Computed values

At the DFT (r2SCAN) level, Pt₅Ba (P6/mmm) shows a formation energy of -0.57 eV atom⁻¹.
At the DFT (r2SCAN) level, ThMnCoAs2 (I4/mmm) shows a theoretical Eg of 0.00 eV.
According to hybrid DFT (HSE06), AlP (Cmc2₁) has a magnetic moment per atom of 0.00 μ_B/atom.
At the DFT (r2SCAN) level, PtSrAs (P6₃/mmc) shows a G of 34 GPa and an E-modulus of 90 GPa.
At the DFT (r2SCAN) level, Ag₄Y₅KO₁₀ (P-3m1) shows a magnetic moment per atom of 0.00 μ_B/atom.
At the DFT (r2SCAN) level, RhBO₃ (R-3c) shows a magnetic moment per atom of 0.00 μ_B/atom.
According to DFT (r2SCAN), NaGeH3 (Pnma) has a density of 2.50 g/cm^3, an energy above the lowest-energy combination of other phases of 36 meV per atom and an energy of cohesion of 2.47 eV atom⁻¹.
At the DFT (r2SCAN) level, MnScH₈ (I-4) (without spin polarization) shows a formation energy of -0.15 eV atom⁻¹.
According to DFT (r2SCAN), PdHgRb₂F₆ (Fm-3m) has a magnetic moment per atom of 0.00 μ_B/atom.
According to r²SCAN+U, CrFe₂F₆ (P2) has a formation energy of -2.54 eV atom⁻¹.
Experiment gives SnKS2 (R-3m) a volume of 24.89 Å³/atom (diffraction). At the DFT (r2SCAN) level, SnKS₂ (C2/m) shows a V/N of 25.6 Å^3/atom.
According to spin-polarised G0W0 from HSE06, CrSbO4 (I41md) (start: HSE06) has a height of the lowest empty d state above the conduction band bottom from one-shot GW on top of HSE06 of 1.39 eV.
Experiment gives BeB4 (tetragonal) a density of 2.57 g/cm³ (300 K, pycnometric). According to DFT (PBE), BeB₄ (Cmc2₁) has a density of 2.60 g/cm^3, an energy of cohesion of 5.50 eV atom⁻¹ and a total density of states (TDOS) at EF of 0.10 per eV per atom.
At the DFT (r2SCAN) level, Ta₂Cs₃Te₆ (C222) shows a density-of-states ratio g(EF)/⟨g(E)⟩ (average taken on the emptier side) of 0.29 and an emptier-side mean DOS ⟨N(E)⟩ of 0.46 per eV per atom.
At the DFT (r2SCAN) level, Pt₂YSi₂ (P4/nmm) shows a magnetic moment per atom of 0.00 μ_B/atom.
At the hybrid DFT (HSE06) level, MgSb₂O₄ (I4/mmm) shows a theoretical Eg of 1.98 eV.
At the hybrid DFT (HSE06) level, OsTeS (P213) shows a theoretical minimum direct band gap of 0.95 eV.
At the r²SCAN+rVV10 level, Tl2InBr3 (Amm2) shows an energy above the lowest-energy combination of other phases of 9 meV per atom.
At the DFT (r2SCAN) level, AlCdAu (F-43m) shows a density of 9.01 g/cm^3, an energy above the lowest-energy combination of other phases of 120 meV per atom, an energy of cohesion of 2.91 eV atom⁻¹ and a total density of states (TDOS) at EF of 0.34 per eV per atom.
At the r²SCAN, from the Fermi surface level, RhCoFe₂ (Fm-3m) shows a mean plasma energy ħω_p of 6.46 eV.
When Sb2O3 (Fd-3m) is measured, the volume is 17.34 Å³/atom (diffraction). According to DFT (r2SCAN), cubic Sb₂O₃ has a V/N of 18.0 Å^3/atom.
In experiments on PtK2Cl6 (Fm-3m), the density is 3.499 g/cm³. At the DFT (r2SCAN) level, antifluorite PtK₂Cl₆ shows a density of 3.43 g/cm^3, an energy above the lowest-energy combination of other phases of -140 meV per atom and an energy of cohesion of 3.15 eV atom⁻¹.
At the G0W0 with the Bethe-Salpeter equation (from r²SCAN) level, NbLiCs₂S₄ (Fddd) shows a G0W0-BSE energy of the first direct exciton of 2.92 eV and a first singlet exciton binding energy using G0W0 levels of 1.34 eV.
According to r²SCAN+rVV10, Sr₃I₂Cl₄ (P-3m1) has a formation energy of -2.59 eV atom⁻¹.